Crystal & Symmetry & Case & Functional & Calculated electronic band gap [eV] & measured \\
\hline
YAlO3 & R-3c & - & DD-r²SCANH & 7.8 & - \\
trigonal Al$_6$Se$_5$S & P3m1, no. 156 & at 1.5 gigapascals & revPBE0 & 2.5 & - \\
monoclinic ZrS$_3$ & P2$_1$/m, no. 11 & +2.25% shear, axes [001] and [010] & r²SCAN+D3(BJ) & 1.4 & unstrained ZrS3 (P21/m): band gap 2.0 eV (roughly, at an unstated temperature) \\
tetragonal CaPt$_2$Al & P4/mmm, no. 123 & - & hybrid DFT (HSE06) & 0.0 & - \\
rhombohedral Mg$_2$YAsO$_6$ & R3, no. 146 & R3 configuration, 46% heteroatomic pairs & hybrid DFT (HSE06) & 5.7 & - \\
tetragonal PbSnTe$_2$ & P4/mmm, no. 123 & - & N12-SX & 0.4 & - \\
tetragonal CdAs$_2$ & I4$_1$22, no. 98 & - & mBEEF & 0.5 & band gap 1.0 eV (298 K) \\
rhombohedral MgPb$_3$S$_4$ & R-3m, no. 166 & - & hybrid DFT (HSE06) & 0.8 & - \\